Simulation summary

V9O17 in P-1 | r2SCAN+U (remark: the magnetic order is undecided) | largest atomic moment: 1.36 μB | magnetisation: 0.49 T | lead of parallel spins over the best other order: 3 meV per magnetic atom
cubic Li3Bi | DFT (r2SCAN) | calculated least direct gap: 1.56 eV
spinel MnFe2O4 | spin-polarised G0W0@HSE06 | margin from the conduction edge up to the lowest empty d level by G0W0 from HSE06: 0.00 eV
monoclinic GaRuO4 in P21/c, #14 | DFT (r2SCAN) | density: 6.29 g/cm³ | energy above competing phases: 5 meV/atom | cohesive energy: 4.88 eV/atom
calcite-type AlBO3 in R-3c, #167 | a learned potential, at 300 K with vibrations, on a structure that the potential relaxed and DFT didn't | volume at 300 K with vibrations by a learned potential: 7.91 Å³ per atom; vs experimental value: volume 7.91 Å³/atom (diffraction)
LiMnO4·3H2O in P63mc | DFT (r2SCAN) | density: 2.19 g/cm³ | energy above competing phases: 46 meV/atom | cohesive energy: 3.82 eV/atom; vs experimental value: density 2.06 g/cm³ (hexagonal, 298 K)
tetragonal Fe5Al3 in P4/mbm, #127 | DFT (r2SCAN) | largest atomic moment: 2.74 μB | magnetisation: 0.00 T | size of the spin polarisation at Fermi level: 0.00 % | lead of parallel spins over the best other order: -31 meV per magnetic atom
weberite Ca2Sb2O7 | diffusion Monte Carlo on cohesion (with LDA's fixed nodes, against r2SCAN) | correction by diffusion Monte Carlo to the cohesive energy: 0.01 eV per atom